monoclinic ordered Sc$_{0.5}$In$_{0.5}$N (Cm) | PBEsol | lattice parameter a 10.20 angstrom | b-axis lattice constant 4.575 angstrom | lattice constant c 9.122 angstrom | ρ 6.540 g cm⁻³ | average nearest-neighbour interatomic distance 2.243 angstrom | β angle of the conventional unit cell 116.3 deg
trigonal S (P3$_1$21) | PBE (remark: doubtful) | lattice parameter a 5.170 angstrom
tetragonal Y$_2$GeMoS$_8$ (I$\bar{4}$m2), under biaxial strain of -3% in the (001) plane | PBEsol | lattice parameter a 8.636 angstrom | lattice constant c 7.480 angstrom | ρ 3.588 g cm⁻³ | average nearest-neighbour interatomic distance 2.275 angstrom | minimum first-shell distance around Mo 2.163 angstrom | longest Mo bond length in the first coordination shell 2.163 angstrom
CuZn5O6 (P3m1) | PBEsol | lattice parameter a 3.225 angstrom | lattice constant c 15.65 angstrom | ρ 5.729 g cm⁻³ | average nearest-neighbour interatomic distance 1.962 angstrom | minimum first-shell distance around O 1.946 angstrom | longest O bond length in the first coordination shell 2.003 angstrom
hexagonal Ba$_2$CuTe$_3$ (P$\bar{6}$), at p = 2 GPa | PBEsol | lattice parameter a 7.788 angstrom | lattice constant c 4.939 angstrom | ρ 4.615 g cm⁻³ | average nearest-neighbour interatomic distance 2.726 angstrom | minimum first-shell distance around Cu 2.444 angstrom | longest Cu bond length in the first coordination shell 2.444 angstrom
tetragonal Fe$_4$Co$_3$Ni (P4/mmm) | PBE | lattice parameter a 4.028 angstrom | lattice constant c 5.676 angstrom | ρ 8.275 g cm⁻³ | average nearest-neighbour interatomic distance 2.460 angstrom | minimum first-shell distance around Ni 2.470 angstrom | longest Ni bond length in the first coordination shell 2.470 angstrom
orthorhombic GeF$_2$ (P2$_1$2$_1$2$_1$), under biaxial strain of +0.5% in the (100) plane | rev-vdW-DF2 | lattice parameter a 4.541 angstrom | b-axis lattice constant 5.219 angstrom | lattice constant c 7.997 angstrom | ρ 3.877 g cm⁻³ | average nearest-neighbour interatomic distance 1.907 angstrom | minimum first-shell distance around F 1.900 angstrom; vs observed: GeF2 (P212121): a = 4.682, b = 5.158, c = 8.312 Å (diffraction, on the paper's own axes); unstrained GeF2 (orthorhombic, P212121): density = 3.64 g/cm³ (298 K)
trigonal ordered Mg$_{0.75}$Zn$_{0.25}$O (P3m1) | PBEsol | lattice parameter a 3.284 angstrom | lattice constant c 10.18 angstrom | ρ 3.532 g cm⁻³ | average nearest-neighbour interatomic distance 1.976 angstrom | minimum first-shell distance around O 1.966 angstrom | longest O bond length in the first coordination shell 1.998 angstrom
orthorhombic W$_2$MoSi$_6$ (C222), under biaxial strain of +0.5% in the (001) plane | PBEsol | lattice parameter a 4.596 angstrom | b-axis lattice constant 7.970 angstrom | lattice constant c 6.569 angstrom | ρ 8.725 g cm⁻³ | average nearest-neighbour interatomic distance 2.552 angstrom | minimum first-shell distance around W 2.568 angstrom
PbZrBr$_6$, free-standing 2D crystal | r2SCAN | lattice parameter a 7.302 angstrom | average nearest-neighbour interatomic distance 2.691 angstrom | vertical distance between the top and bottom atoms 3.099 angstrom | minimum first-shell distance around Pb 3.017 angstrom | longest Pb bond length in the first coordination shell 3.017 angstrom
hexagonal IrCuAl$_2$ (P6$_3$mc) | PBEsol | lattice parameter a 4.151 angstrom | lattice constant c 7.738 angstrom | ρ 8.907 g cm⁻³ | average nearest-neighbour interatomic distance 2.495 angstrom | minimum first-shell distance around Cu 2.549 angstrom | longest Cu bond length in the first coordination shell 2.736 angstrom
cubic AlF$_3$ (Pm$\bar{3}$m), starting from the Pm-3m structure | PBE | lattice parameter a 3.640 angstrom | ρ 2.892 g cm⁻³ | average nearest-neighbour interatomic distance 1.820 angstrom | shortest distance between aluminum and a neighbouring atom 1.820 angstrom; vs observed: AlF3 (R-3c): density = 3.07 g/cm³ (288 to 298 K)
monoclinic TiSiO$_4$ (P2) | PBEsol | lattice parameter a 5.823 angstrom | b-axis lattice constant 5.333 angstrom | lattice constant c 9.238 angstrom | ρ 2.430 g cm⁻³ | average nearest-neighbour interatomic distance 1.676 angstrom | β angle of the conventional unit cell 90.09 deg
cubic Cs$_2$NaYCl$_6$ (Fm$\bar{3}$m), at p = 1.5 GPa | r2SCAN | lattice parameter a 10.52 angstrom | ρ 3.365 g cm⁻³ | average nearest-neighbour interatomic distance 2.832 angstrom | minimum first-shell distance around Y 2.603 angstrom | longest Y bond length in the first coordination shell 2.603 angstrom | volume change -5.541 %; vs observed: Cs2NaYCl6 (elpasolite (cubic K2NaAlF6 type), Fm-3m) at ambient pressure: a = 10.732 Å (powder X-ray diffraction)
orthorhombic ordered Hf$_{0.5}$Ti$_{0.5}$O$_2$ (Pmmm) | r2SCAN | lattice parameter a 3.098 angstrom | b-axis lattice constant 6.649 angstrom | lattice constant c 6.685 angstrom | ρ 7.002 g cm⁻³ | average nearest-neighbour interatomic distance 2.001 angstrom | minimum first-shell distance around Ti 1.964 angstrom; vs observed: Hf0.5Ti0.5O2 (Pbcn): density = 7.21 g/cm³
tetragonal Nd$_2$CuO$_4$ (I4/mmm) | LDA | lattice parameter a 3.855 angstrom | lattice constant c 11.60 angstrom | ρ 8.014 g cm⁻³ | average nearest-neighbour interatomic distance 2.128 angstrom | minimum first-shell distance around Cu 1.928 angstrom | longest Cu bond length in the first coordination shell 1.928 angstrom; vs observed: a = 3.934 Å (T', single crystal), density = 7.3 g/cm³ (tetragonal)
orthorhombic CaPtCdSn (Amm2), under biaxial strain of -3% in the (010) plane | PBEsol | lattice parameter a 7.534 angstrom | b-axis lattice constant 4.489 angstrom | lattice constant c 10.02 angstrom | ρ 9.143 g cm⁻³ | average nearest-neighbour interatomic distance 2.758 angstrom | minimum first-shell distance around Sn 2.664 angstrom
Ca2WN2 (C2/m), +3% biaxial strain in the (100) plane | PBE | lattice parameter a 11.07 angstrom | b-axis lattice constant 5.323 angstrom | lattice constant c 6.809 angstrom | ρ 5.494 g cm⁻³ | average nearest-neighbour interatomic distance 2.134 angstrom | minimum first-shell distance around Ca 2.410 angstrom
rhombohedral ordered ZnS$_{0.8}$Se$_{0.2}$ (R3m) | PBE | lattice parameter a 3.890 angstrom | lattice constant c 47.74 angstrom | ρ 4.254 g cm⁻³ | average nearest-neighbour interatomic distance 2.367 angstrom | minimum first-shell distance around Zn 2.349 angstrom | longest Zn bond length in the first coordination shell 2.483 angstrom
CdInAlS$_4$, free-standing 2D crystal | PBE | lattice parameter a 3.889 angstrom | average nearest-neighbour interatomic distance 2.395 angstrom | vertical distance between the top and bottom atoms 9.525 angstrom
trigonal ordered Sn$_{0.5}$Si$_{4.5}$C (P3), under biaxial strain of +2% in the (0001) plane | PBE | lattice parameter a 6.455 angstrom | lattice constant c 6.012 angstrom | ρ 3.028 g cm⁻³ | average nearest-neighbour interatomic distance 2.039 angstrom | minimum first-shell distance around Si 1.928 angstrom | longest Si bond length in the first coordination shell 2.438 angstrom
CoPt (P63/mmc), spins ferromagnetic | PBEsol | lattice parameter a 2.675 angstrom | lattice constant c 8.429 angstrom | ρ 16.15 g cm⁻³ | average nearest-neighbour interatomic distance 2.613 angstrom; vs observed: CoPt (phase not stated): density = 15.74 g/cm³ (annealed, partially ordered)
rhombohedral HgGeSb$_2$ (R3m), uniaxial strain ε = -0.8% along [0001] | PBEsol | lattice parameter a 4.507 angstrom | lattice constant c 21.52 angstrom | ρ 6.801 g cm⁻³ | average nearest-neighbour interatomic distance 2.684 angstrom | minimum first-shell distance around Sb 2.625 angstrom | longest Sb bond length in the first coordination shell 2.816 angstrom
rhombohedral ordered Mg$_{0.5}$Hg$_{0.5}$S (R3m), uniaxial strain ε = -0.8% along [11$\bar{2}$0] | LDA | lattice parameter a 4.067 angstrom | lattice constant c 19.61 angstrom | ρ 5.155 g cm⁻³ | average nearest-neighbour interatomic distance 2.450 angstrom | minimum first-shell distance around S 2.426 angstrom | longest S bond length in the first coordination shell 2.521 angstrom